First-principles data

When triclinic GaScZnSe2STe (space group P1) is calculated with DFT (r2SCAN), the highest zone-centre vibration of the computed cell is 339.9 cm⁻¹ and the energy of mixing from ZnScGaSe3Te and ZnScGaS3Te in the P1 structure is 3.624 meV/atom.
We ran DFT (LDA) on cubic TaRbF6 (space group Fm-3m) (under uniaxial strain of +3% in the [111] direction) and found that its calculated smallest direct gap is 6.583 eV.
We ran r2SCAN+rVV10 on monoclinic SnZnO3 (space group C2/m) and found that its lowest optical phonon at the zone centre (negative if imaginary) is 99.94 cm⁻¹.
When orthorhombic Ba2GeSe4 (space group Ama2) is calculated with SevenNet-0 (machine-learned potential), the volume is 33.8 Å³ per atom. Measurements on Ba2GeSe4 (P21/m) find a volume of 30.72 Å³/atom (diffraction).
We ran PET-OMAD-S (machine-learned potential) on 2H-BaNiO3 (space group P63/mmc) (+1% biaxial strain in the (0001) plane) and found that its energy relative to the unstrained cell is 1.723 meV/atom and its mean in-plane stress, positive in tension is 2.084 GPa.
When trigonal RuV2TiN4 (space group P-3m1) is calculated with DFT (r2SCAN), the formation energy is -0.93 eV per atom.
When tetragonal Al2KLiS4 (space group I-4) is calculated with vdW-DF-cx, the formation energy is -1.44 eV per atom.
We ran DFT (PBEsol) on monoclinic WLuN3 (space group P21/m) and found that its transverse speed of sound in a polycrystal is 2.218 km/s and its elastic Debye temperature is 301.1 K.
We ran rev-vdW-DF2 on Pb3GeSi6 (space group R3m) and found that its formation energy is 0.37 eV per atom.
We ran SOGGA11 on orthorhombic Ca4NSbTe (space group Cmcm) and found that its electron effective mass is 0.29 electron masses.
We ran DFT (PBEsol) on BaZnPH (space group P3m1) and found that its elastic constant C13 is 32.79 GPa, its elastic constant C33 is 75.93 GPa, its elastic constant C44 is 46.35 GPa, its Poisson's ratio (Hill average) is 0.216, its longitudinal speed of sound in a polycrystal is 4.642 km/s and its transverse speed of sound in a polycrystal is 2.794 km/s.
We ran PBE0+SOC on rhombohedral ZnCd2BeTe4 (space group R3m) ((0001) biaxial strain, ε = +3%) and found that its lowest optical phonon at the zone centre (negative if imaginary) is 28.56 cm⁻¹.
When monoclinic AlIn2PTe3 (space group Cm) is calculated with r2SCANh, the volume is 31.1 Å³ per atom.
We ran PET-OMAD-S (machine-learned potential) on orthorhombic Al2TaHf (space group Cmmm) and found that its volume is 17.2 Å³ per atom.
We ran r2SCAN-L on rhombohedral Al3Pt4La (space group R-3m) ((11-20) biaxial strain, ε = +0.75%) and found that its density of states within about 0.2 eV of the Fermi level is 0.268 states/eV per atom.
When cubic TaCrSrBaO6 (space group F-43m) (6 GPa) is calculated with PBEsol+U (remark: not the ground state), the magnetic moment is 0.30 μB per atom.